Computed values

formula	symmetry	case	expt.	method	remark	mean atomic volume [Å³ per atom]
Sr3Ga	P4/mmm, #123	-	-	HSE	-	42.4
MgPb3S2SeTe	I4mm	-0.8% uniaxial strain along [110]	-	CHGNet 0.3.0 (machine-learned potential)	-	28.9
BaRhIrSn2	I-4m2, #119	-1.2% biaxial strain in the (100) plane	-	GGA-PBEsol	-	23.0
C12H12S4	P21/c, #14	at 1 GPa	C12H12S4 (P21/c) at ambient pressure: volume = 10.66 Å³/atom (296 K, diffraction)	PET-MAD-S 1.6+D3(BJ) (machine-learned potential)	-	9.5
CSe2 (carbon diselenide)	R-3c, #167	at 1 GPa	-	PET-OMAD-S+D3(BJ) (machine-learned potential)	-	23.0
HfAu4Hg	C2/m, #12	-	-	r²SCAN	doubtful: it relaxed to a cell whose proportions differ from the given one's by over 8%	18.9
C10H6Te2	P-1, #2	-	volume = 13.11 Å³/atom (298 K, diffraction)	r²SCAN+D3(BJ)	doubtful: the cell isn't fully relaxed	12.6
CsSbTe2	R3m, #160	-	-	r²SCAN	-	39.9
LiYbGa	P-6m2	-	-	MACE-MPA-0 (machine-learned potential)	-	22.6
Mg4CuGa	I422	+0.8% biaxial strain in the (110) plane	-	vdW-DF-cx	-	19.4
LaIr2Zn2	I4/mmm, #139	-	-	rev-vdW-DF2	-	18.8
ordered In0.8Ga0.2Sb	R-3m, #166	-	-	MACE-MPA-0 (machine-learned potential)	-	27.7